{"compound": "Nb₆FeCo₆Zn₁₆", "space_group": "#225", "method": "GGA-PBE", "largest atomic spin magnetic moment [μB]": 2.250}
{"compound": "fluorite-type magnesium fluoride", "space_group": "#225", "method": "r²SCAN", "computed VBM–CBM gap [eV]": 7.39, "experiment": "MgF2 (P42/mnm): band gap 12.0 eV"}
{"compound": "ordered Al₀.₇₅Ga₀.₂₅H₃", "space_group": "#166", "method": "r²SCAN", "polycrystalline shear modulus in the Voigt-Reuss-Hill approximation [GPa]": 33.98, "VRH Young's modulus [GPa]": 78.19, "elastic stiffness constant C11 [GPa]": 85.03, "elastic stiffness constant C12 [GPa]": 14.80, "elastic stiffness constant C13 [GPa]": 10.68}
{"compound": "CaMoO₃", "space_group": "#63", "system": "-4.5% (001) biaxial strain", "method": "GGA-PBE", "computed VBM–CBM gap [eV]": 0.00}
{"compound": "NbNi₉Ga₂", "space_group": "#123", "method": "GGA-PBEsol", "remark": "doubtful", "average DOS within approximately ±0.4 eV of the Fermi level [states/eV per atom]": 0.536}
{"compound": "WReS₄", "space_group": "#187", "system": "at 1.5 gigapascals", "method": "rev-vdW-DF2", "cell volume per atom [Å3/atom]": 17.2}
{"compound": "MgCdZnS₃", "space_group": "#156", "system": "-1.2% (0001) biaxial strain", "method": "PET-OMat-S+D3(BJ) (machine-learned potential)", "total energy per atom referenced to zero strain [meV atom⁻¹]": 2.112, "average in-plane stress (tensile positive) [GPa]": -1.306}
{"compound": "Cu₂Sc₂S₃Se", "space_group": "#5", "system": "at 1.5 gigapascals", "method": "GGA-PBEsol", "maximum distance from Sc to its first-shell neighbors [Å]": 2.551, "volumetric change [%]": -2.015}
{"compound": "NbMo₃S₈", "space_group": "#25", "system": "+4.5% [100]/[001] shear strain", "method": "r2SCAN+D3(BJ)", "average nearest-neighbour interatomic distance [Å]": 2.396, "minimum distance from Mo to its nearest neighbors [Å]": 2.391, "maximum distance from Mo to its first-shell neighbors [Å]": 2.429}
{"compound": "LiPt₆Mg", "space_group": "#123", "method": "PET-OMAD-S (machine-learned potential)", "heat of formation [eV/atom]": -0.48}
{"compound": "La₂Au₄AgPb", "space_group": "#166", "method": "MACE-MPA-0 (machine-learned potential)", "cell volume per atom [Å3/atom]": 24.1}
{"compound": "ordered NiGe₀.₂₅Si₀.₇₅", "space_group": "#6", "system": "+1.2% (010) biaxial strain", "method": "GGA-PBE", "remark": "doubtful", "total energy per atom referenced to zero strain [meV atom⁻¹]": 1.004}
{"compound": "W3MoC4", "space_group": "Amm2", "method": "LAK", "computed VBM–CBM gap [eV]": 0.00}
{"compound": "Nb2CN", "space_group": "P4/nmm", "system": "-2.4% uniaxial strain along [001]", "method": "GGA-PBE", "remark": "doubtful", "total energy per atom referenced to zero strain [meV atom⁻¹]": 13.36}
{"compound": "fluorite cadmium fluoride", "space_group": "#225", "method": "PBE+D3", "directional harmonic mean hole mass ⟨1/mh*⟩⁻¹ [mₑ]": 2.721}
{"compound": "zirconium trichloride (ZrCl₃)", "space_group": "#193", "system": "-2% (112̄0) biaxial strain", "method": "PBE+D3(BJ)", "lattice strain Δd/d0 of the (112̄0) planes [%]": 1.007}
{"compound": "3C-silicon carbide", "space_group": "#216", "method": "GGA-PBEsol", "computed Eg^dir [eV]": 4.454, "experiment": "smallest direct gap 6.0 eV (3C, 298 K)"}
{"compound": "cristobalite-like boron phosphate", "system": "-2% (001) biaxial strain", "method": "GGA-PBE", "εs": 5.0}
{"compound": "Hg₄SnGeSe₈", "space_group": "#5", "system": "[010] axis strained uniaxially by +1.2%", "method": "GGA-PBE", "total energy per atom referenced to zero strain [meV atom⁻¹]": 0.303, "uniaxial stress (tension positive) [GPa]": 0.278}
{"compound": "B₄NPAs₂", "space_group": "#160", "method": "PET-OMat-S (machine-learned potential)", "elastic stiffness constant C11 [GPa]": 75.78, "elastic stiffness constant C12 [GPa]": 311.0, "elastic stiffness constant C13 [GPa]": 50.81, "elastic stiffness constant C33 [GPa]": 401.3, "elastic stiffness constant C44 [GPa]": 78.24}
{"compound": "LiSr2Ge3", "space_group": "Pnnm", "system": "-3% uniaxial strain along [010]", "method": "GGA-PBEsol", "lattice constant a [Å]": 11.09, "b-axis length [Å]": 11.38, "unit-cell parameter c [Å]": 4.583, "calculated density [g/cm3]": 4.596, "average nearest-neighbour interatomic distance [Å]": 2.752, "minimum distance from Li to its nearest neighbors [Å]": 2.733}
{"compound": "PtCo₃GeS₂", "space_group": "#166", "method": "DFT-LDA", "net spin moment [Bohr magnetons per atom]": 0.23}
{"compound": "ZrSi₂O₆", "space_group": "#21", "system": "at 4 gigapascals", "method": "rigid-ion Morse (force field)", "cell volume per atom [Å3/atom]": 17.1}
{"compound": "SbBiSe2Te", "space_group": "R3m", "method": "r2SCAN+D3(BJ)", "remark": "without LO-TO splitting", "top zone-centre optical mode [cm^-1]": 183, "experiment": "highest zone-centre phonon 186.6 cm⁻¹ (5 K, polarised Raman scattering)"}
{"compound": "tin (Sn)", "space_group": "#69", "method": "PET-OMAD-S (machine-learned potential)", "remark": "doubtful: it includes the strain energy of another functional's geometry", "total-energy difference E − E_Pm3̄m [meV atom⁻¹]": -23.22}
{"compound": "BaLiTeF", "space_group": "#129", "system": "-2.4% biaxial (110) strain at constant perpendicular cell length", "method": "PBE0@PBE", "computed VBM–CBM gap [eV]": 4.03}
{"compound": "CdSnTe3", "space_group": "R3m", "system": "+1.5% uniaxial strain along [1-100]", "method": "GGA-PBE", "average DOS within approximately ±0.2 eV of the Fermi level [states/eV per atom]": 0.573, "total energy per atom referenced to zero strain [meV atom⁻¹]": 0.651, "uniaxial stress (tension positive) [GPa]": 0.552}
{"compound": "ordered CdSe₀.₇₅Te₀.₂₅", "space_group": "#156", "system": "-2.4% (0001) biaxial strain", "method": "HSE", "computed Eg^dir [eV]": 0.767}
{"compound": "Zn₂InN", "space_group": "#63", "method": "revPBE", "cell volume per atom [Å3/atom]": 17.3}
{"compound": "Hf₃CN₂", "space_group": "#11", "system": "+2% (001) biaxial strain", "method": "PET-OMAD-S (machine-learned potential)", "total energy per atom referenced to zero strain [meV atom⁻¹]": 13.24, "average in-plane stress (tensile positive) [GPa]": 8.852}
{"compound": "BeZnSTe", "space_group": "#8", "system": "-0.8% (001) biaxial strain", "method": "MACE-MPA-0 (machine-learned potential)", "cell volume per atom [Å3/atom]": 20.9}
{"compound": "fluorite-type CoSi2", "space_group": "Fm-3m", "method": "DFT-LDA", "cell volume per atom [Å3/atom]": 12.2, "experiment": "volume 12.87 Å³/atom (diffraction)"}